r²SCAN run on Ta₂Si (ditantalum silicide) (P6₃/mmc, #194) finished: volume = 16.1 Å³ per atom
HSE run on K₂CsF₃ (P3̄m1, #164) finished: volume = 22.0 Å³ per atom
r²SCAN+rVV10 run on Zn₂In₂MgSr (P3̄m1, #164) finished: volume = 23.3 Å³ per atom
HSE06+D3(BJ) run on Au₂BrI (P4₂cm, #101) (remark: doubtful: it relaxed to a cell whose proportions differ from the given one's by over 8%) finished: volume = 29.0 Å³ per atom
PET-MAD-S 1.6 (machine-learned potential) run on GaVO4 (I-4), at 6 GPa finished: volume = 12.8 Å³ per atom
PET-OMAD-S (machine-learned potential) run on V₂ZrTa₂N₅ (P3m1, #156) finished: volume = 10.0 Å³ per atom
GGA-PBEsol run on Ga4NPAs2 (I-4) finished: volume = 18.6 Å³ per atom
SOGGA11 run on Al₆P₅As (P4̄m2, #115), +1.6% uniaxial strain along [001] finished: volume = 20.9 Å³ per atom
GGA-PBEsol run on PtIr₂Zr (Cmmm, #65) finished: volume = 15.4 Å³ per atom
r²SCAN run on NbBiBa₂O₆ (R3̄, #148) finished: volume = 15.8 Å³ per atom
SevenNet-0 (machine-learned potential) run on Ta2CSb (P63/mmc) finished: volume = 16.0 Å³ per atom
GGA-PBEsol run on Zn₂Si (Fm3̄m, #225), -2% biaxial strain in the (001) plane finished: volume = 16.1 Å³ per atom
HSE run on Ga₃Al₂N₃O₃ (Pmm2, #25) finished: volume = 11.9 Å³ per atom
r²SCAN+D3(BJ) run on gamma-InSe (R3m), at 1.5 GPa finished: volume = 28.2 Å³ per atom
r²SCAN+SOC run on GaAcF₆ (R3̄m, #166), at 8 GPa finished: volume = 12.0 Å³ per atom
HSE run on IrCoNb₁₀ (C2/m, #12) finished: volume = 16.8 Å³ per atom
MS-B86bl run on Ni₄CaAsP₂ (P4/mmm, #123) finished: volume = 13.9 Å³ per atom
WC run on plattnerite (lead dioxide) finished: volume = 14.8 Å³ per atom; vs experiment: volume 13.88 Å³/atom (diffraction)
GGA-PBEsol run on CdBeGe₂As₄ (I4̄, #82), -1% uniaxial strain along [001] finished: volume = 22.1 Å³ per atom
HSE run on Zn₄MgO₅ (C2/m, #12) finished: volume = 9.7 Å³ per atom
vdW-DF3-opt1 run on SnTe₃ (P4/mmm, #123) finished: volume = 31.8 Å³ per atom
r²SCAN run on InLaTe₂ (R3m, #160) finished: volume = 38.2 Å³ per atom
SevenNet-l3i5 (machine-learned potential) run on Ru₃W (P6₃/mmc, #194) finished: volume = 14.4 Å³ per atom
OFR2 run on Ta2VPt (P4/mmm) finished: volume = 15.9 Å³ per atom